Computed values

formula & symmetry & case & theory & remark & result & expt. \\
\hline
NbCoMo4 & Cmm2 & on the lattice of NbWMo4 & optB88-vdW & - & net spin moment 0.19 μB per atom & - \\
lanthanum yttrium oxide & P$\bar{3}$m1, No. 164 & +2% [0001] uniaxial strain & r²SCAN & - & mean transverse strain ε$_{trans}$ -0.487 % & - \\
Ba$_{3}$P$_{2}$O$_{2}$S$_{6}$ & P$\bar{3}$m1, No. 164 & - & r²SCAN & - & ΔH$_{f}$ -1.90 eV/atom & - \\
K$_{2}$PtSb$_{2}$ & Cmcm, No. 63 & - & MACE-MPA-0+D3(BJ) (machine-learned potential) & without LO-TO splitting & highest optical phonon frequency at Γ 199 cm^-1 & - \\
SrAgSb & P6$_{3}$/mmc, No. 194 & - & r²SCAN & - & density ρ 6.132 g/cm3; average nearest-neighbour interatomic distance 3.010 Å; lattice parameter a 4.779 Å; unit cell dimension c 8.688 Å; average Sr-site bond length (14 nearest neighbors) 3.630 Å & a = 4.763, c = 8.534 Å (single crystal, powder XRD) \\
L12 ZrRh$_{3}$ & Pm$\bar{3}$m, No. 221 & - & LDA (VWN) & - & calculated band-gap energy 0.00 eV & - \\
TaMn$_{4}$Pt & F$\bar{4}$3m, No. 216 & - & WC & - & mean atomic volume 12.4 Å3/atom & - \\
Na$_{2}$LiInCl$_{6}$ & R3, No. 146 & - & r²SCAN+D3(BJ)-ATM & - & electron effective mass 0.89 m₀ & - \\
RhAlBr$_{6}$ & C2, No. 5 & - & r²SCAN+D3(BJ) & - & calculated minimum direct band gap 1.909 eV & - \\
BeCdGe2As4 & I-4 & -2% uniaxial strain along [001] & HSE & - & mean atomic volume 22.3 Å3/atom & - \\
CuSn & P2/m & - & GGA-PBEsol & - & ΔH$_{f}$ 0.12 eV/atom & - \\
Li$_{2}$ZnGeTe$_{4}$ & I$\bar{4}$2m, No. 121 & - & PBEsol+U & - & mean atomic volume 28.6 Å3/atom & - \\
ordered Cs$_{1.5}$Na$_{1.5}$As & R$\bar{3}$m, No. 166 & - & GGA-PBEsol & - & ΔH$_{f}$ -0.33 eV/atom & - \\
BaBiAsO$_{6}$ & P312, No. 149 & constrained to the SrBiAsO$_{6}$ lattice & HSE & - & calculated band-gap energy 3.31 eV & - \\
silver(II) sulfate & P$\bar{1}$, No. 2 & under biaxial strain of +1.5% in the (010) plane & TM & - & near-Fermi-level density of states (DOS, window half-width ≈ 0.4 eV) 0.318 states/eV per atom & - \\
Ba$_{3}$Bi$_{2}$O$_{5}$Se & P4/mmm, No. 123 & - & GGA-PBEsol & doubtful: the cell is unstable against strain in DFT & C11 171.3 GPa; C12 38.17 GPa; C13 26.04 GPa; C33 95.85 GPa; C44 -13.84 GPa & - \\
BaZn & Pm$\bar{3}$m, No. 221 & - & GGA-PBEsol & - & mean atomic volume 31.6 Å3/atom & - \\
Na$_{2}$SrSnCl$_{6}$ & R3, No. 146 & - & r²SCAN & - & mean atomic volume 28.2 Å3/atom & - \\
indium monosulfide & R$\bar{3}$m, No. 166 & - & HSE06+D3 & - & mean atomic volume 27.1 Å3/atom & InS (Pnnm): volume 23.29 Å³/atom (diffraction) \\
BaMg$_{4}$Ga$_{2}$Si & P4/mmm, No. 123 & - & r²SCAN+SOC & - & near-Fermi-level density of states (DOS, window half-width ≈ 0.2 eV) 0.326 states/eV per atom & - \\
KNaC2N2 & C2/c & - & r²SCAN & - & mean separation ⟨d⟩ between sodium and its 8 closest neighbors 2.766 Å; mean separation ⟨d⟩ between potassium and its 8 closest neighbors 3.027 Å & - \\
NiCN2 & R-3m & -1.5% biaxial strain in the (0001) plane & r²SCAN & - & ω$_{max}$(Γ) of the simulation cell 2157 cm^-1; largest local spin magnetic moment μ$_{spin}$ 1.505 Bohr magnetons; total energy per atom referenced to zero strain 2.905 meV per atom; average in-plane stress (tensile positive) -3.228 GPa & - \\
Ti$_{2}$Os$_{3}$P$_{2}$ & R3m, No. 160 & - & HSE & - & ΔH$_{f}$ -0.60 eV/atom & - \\
Sr$_{2}$Ru$_{4}$Si$_{3}$Ge & Amm2, No. 38 & - & r²SCAN-L & - & near-Fermi-level density of states (DOS, window half-width ≈ 0.2 eV) 0.404 states/eV per atom & - \\
AlB4N5 & I-4m2 & at 10 GPa & r²SCAN & - & lattice parameter a 2.619 Å; unit cell dimension c 18.98 Å; density ρ 3.578 g/cm3; average nearest-neighbour interatomic distance 1.597 Å; shortest N–neighbor distance in the first coordination shell 1.573 Å; maximum distance from N to its first-shell neighbors 1.582 Å & - \\
NaScSe2 & P-3m1 & - & r²SCAN & - & mean atomic volume 23.2 Å3/atom & - \\
Ag$_{4}$C$_{2}$S$_{5}$O & P1, No. 1 & - & r²SCAN & - & electron effective mass 0.67 m₀ & - \\
NbMoAgAl$_{5}$ & Pmm2, No. 25 & - & GGA-PBEsol & - & near-Fermi-level density of states (DOS, window half-width ≈ 0.2 eV) 0.341 states/eV per atom; shear modulus (VRH average) 89.78 GPa; VRH Young's modulus 222.2 GPa; Poisson's ratio ν$_{H}$ in the Hill approximation 0.237; longitudinal wave velocity of the polycrystalline aggregate 6.711 km s⁻¹; transverse elastic wave velocity in the polycrystal 3.939 km s⁻¹ & - \\
In3AlN3Sb & P3m1 & - & GGA-PBEsol & - & near-Fermi-level density of states (DOS, window half-width ≈ 0.2 eV) 0.141 states/eV per atom; shear modulus (VRH average) 32.08 GPa; VRH Young's modulus 86.63 GPa; C11 144.8 GPa; C12 76.33 GPa; C13 67.46 GPa & - \\
Bi$_{2}$In$_{2}$S$_{5}$O & P1, No. 1 & - & CHGNet 0.3.0 (machine-learned potential) & - & mean atomic volume 23.9 Å3/atom & - \\
SrCa$_{2}$Ga$_{2}$As$_{4}$ & C2/m, No. 12 & - & r²SCAN & without LO-TO splitting & highest optical phonon frequency at Γ 257 cm^-1 & - \\
Ga$_{4}$InAl$_{2}$N$_{7}$ & R3m, No. 160 & - & r²SCAN & doubtful & hole effective mass (harmonic mean over directions) 0.802 m₀ & - \\